Simulation summary

crystal & space group & case & method & remark & calculated band gap [eV] & measured \\
\hline
CdMnS$_{2}$ & Cm & -2.4% axial strain in the [010] direction & HSE06 & - & 2.83 & unstrained Mn0.5Cd0.5S (alloy): optical gap 2.24 eV (powder, direct-gap plot, (αhν)^2, diffuse reflectance Tauc plot) \\
ZrTe$_{2}$ & P-3m1 & +1% (0001) biaxial strain & rev-vdW-DF2 & - & 0.00 & - \\
ScGaO$_{3}$ & Cm & -2.4% (010) biaxial strain & r2SCAN+D3(BJ) & - & 3.68 & - \\
HfTi$_{5}$N$_{6}$ & P-1 & +1.2% (100) biaxial strain & PBE & doubtful: it relaxed to a cell whose proportions differ from the given one's by over 8% & 0.00 & - \\
Bi₂SSeTe & - & free-standing 2D crystal, isotropic in-plane strain of +0.75% & PBE & - & 1.26 & - \\
MoW2N3 & I4/mmm & at 4 GPa & PBE & - & 0.00 & - \\
ScNbC$_{2}$ & R-3m & - & LDA (VWN) & - & 0.00 & - \\
ordered Hf$_{0.5}$Zr$_{0.5}$O$_{2}$ & I4$_{1}$/a & uniaxial [001] strain of +1.5%, laterally clamped & optB88-vdW & - & 4.26 & - \\
La2FeSnS6 & Fm-3m & - & HSEsol & - & 0.00 & - \\
tetragonal BaTiO$_{3}$ & P4mm & uniaxial [110] strain of +2.4%, laterally clamped & GW (G0W0 from PBE) & - & 3.22 & unstrained BaTiO3 (tetragonal, P4mm): band gap 3.3 eV \\
ordered W$_{0.5}$Mo$_{0.5}$O$_{3}$ & Pmm2 & - & MS2 & - & 0.36 & - \\
HfTaNb$_{2}$N$_{4}$ & P3m1 & P3m1 configuration, 10% heteroatomic pairs & PBEsol & - & 0.00 & - \\
Sc$_{2}$O$_{3}$ & C2/m & - & PBE & - & 4.11 & Sc2O3 (Ia-3): band gap 6.3 eV \\
Mg2Zn3O5 & Imm2 & +1% biaxial strain in the (001) plane & r2SCAN & - & 1.95 & Zn0.6Mg0.4O (alloy, wurtzite, P63mc): optical gap 4.35 eV (film, 298 K, direct-gap plot, excitonic edge, barrier layer, optical transmittance) \\
SrInBi & P6$_{3}$/mmc & in the unit cell of SrAgBi & PBEsol & - & 0.00 & - \\
MoSTe & R3m & - & r2SCAN+D3(BJ) & - & 0.59 & - \\